Within DFT-PBEsol, the Cd-Lu-Ga compound Cd₃Lu₄Ga (space group P4/mmm, #123) is found to have a volume of 22.7 Å³/atom.

Within DFT-r2SCAN, the Mg-Gd-Pd compound Mg₂GdPd (space group I4/mmm, #139) is found to have a volume of 20.6 Å³/atom.

Within DFT-PBEsol, NiSi₂P₃ (space group Imm2, #44) is found to have a volume of 17.0 Å³/atom.

Within DFT-r2SCAN, Ba₂SnOS₃ (space group Immm, #71) is found to have a volume of 24.3 Å³/atom.

Within DFT-r2SCAN, AuBiF₆ (gold bismuth fluoride) (space group Fm-3m, #225) is found to have a volume of 20.3 Å³/atom.

Within DFT-r2SCAN, Sr₂CuSb₂O₈ (space group C2/m, #12) is found to have a volume of 17.1 Å³/atom.

Within DFT-r2SCAN, Zr₂Ti₃Ge₄ (zirconium titanium germanide) (space group P2₁/c, #14) (+1.6% equibiaxial strain in (001)) is found to have a volume of 17.5 Å³/atom.

platinum was studied in GFN1-xTB (tight binding), where its volume equals 17.3 Å³/atom. Measurements on it find a volume of 15.08 Å³/atom (diffraction).

Ga6Te2Se3S (space group P3m1) was studied in SevenNet-0+D3(BJ) (machine-learned potential), where its volume equals 25.6 Å³/atom.

Within rev-vdW-DF2, GeSnO₂I₂ (space group P4mm, #99) is found to have a volume of 22.3 Å³/atom.

Ba₂SrAl₂SnSe₉ (space group P-3m1, #164) was studied in DFT-r2SCAN, where its volume equals 26.7 Å³/atom.

Within PET-OMAD-S (machine-learned potential), HgSnBi2 (space group Fm-3m) is found to have a volume of 27.2 Å³/atom.

Within mBEEF, the Ca-Cu compound CaCu (space group Pm-3m, #221) is found to have a volume of 23.2 Å³/atom.

TaFe2P2 (space group P-3m1) was studied in optPBE-vdW, where its volume equals 13.5 Å³/atom.

Within PET-MAD-S 1.6 (machine-learned potential), YZnGa (space group Imm2) (remark: doubtful) is found to have a volume of 20.2 Å³/atom.

Within PET-OMAD-S+D3(BJ) (machine-learned potential), ScCuP₂Se₆ (space group P-31c, #163) is found to have a volume of 20.7 Å³/atom.

Within MACE-MPA-0 (machine-learned potential), Mn5Ru (space group Amm2) is found to have a volume of 11.5 Å³/atom.

CeSeF (space group P6₃/mmc, #194) was studied in SevenNet-l3i5 (machine-learned potential), where its volume equals 20.2 Å³/atom.

Within DFT-r2SCAN, Ag2InSn (space group P21/m) is found to have a volume of 21.8 Å³/atom.

Within SevenNet-l3i5+D3(BJ) (machine-learned potential), C14H18Au2Cl4N2 (space group C2/m) is found to have a volume of 10.8 Å³/atom. Measurements on it find a volume of 11.88 Å³/atom (298 K, diffraction).

BaAuP (space group P-6m2) (+0.5% uniaxial strain along [0001]) was studied in DFT-r2SCAN, where its volume equals 25.8 Å³/atom.

tungsten monophosphide (space group I4₁md, #109) was studied in DFT-r2SCAN, where its volume equals 14.5 Å³/atom. Experimentally, WP (Pnma) has a volume of 14.39 Å³/atom (diffraction).

C3H5N3O4 (space group Cc) (at 6 GPa) was studied in r2SCAN+D3(BJ), where its volume equals 7.6 Å³/atom. Experiment gives C3H5N3O4 (Cc) at ambient pressure a volume of 9.47 Å³/atom (173 K, diffraction).

Within SevenNet-l3i5 (machine-learned potential), caesium hexafluoroosmate(V) (space group R-3m, #166) (uniaxial [1-100] strain of +1%) is found to have a volume of 19.3 Å³/atom.

yttrium(III) phosphide (space group Cmcm, #63) was studied in HISS, where its volume equals 22.4 Å³/atom. In experiments on YP (Fm-3m), the volume is 22.69 Å³/atom (diffraction).

Within DFT-PBEsol, Nb₃MoAs₆ (niobium molybdenum arsenide) (space group Cm, #8) (under an applied pressure of 6 GPa) is found to have a volume of 17.2 Å³/atom.

the Y-Pd-In compound Y₃Pd₂In₃ (space group P-62m, #189) (-0.8% equibiaxial strain in (0001)) was studied in rMS-RPBEl, where its volume equals 23.4 Å³/atom.

LaLuP₂ (lanthanum lutetium phosphide) (space group P4/mmm, #123) (P2/m ordering, 67% unlike pairs) was studied in DFT-PBEsol, where its volume equals 23.7 Å³/atom.

the Sc-Pt-Pd-Ga compound Sc₂PtPdGa₂ (space group P-6m2, #187) was studied in OFR2, where its volume equals 16.8 Å³/atom.

Within rMS-RPBEl, Ce2FeNiN (space group P4/mmm) is found to have a volume of 17.1 Å³/atom.

the Ba-Mg-Au compound BaMg₂Au₃ (space group P4/mmm, #123) was studied in PET-OMat-S (machine-learned potential), where its volume equals 22.3 Å³/atom.

Mg4HgTe5 (space group R-3m) was studied in MS-PBEl, where its volume equals 27.0 Å³/atom.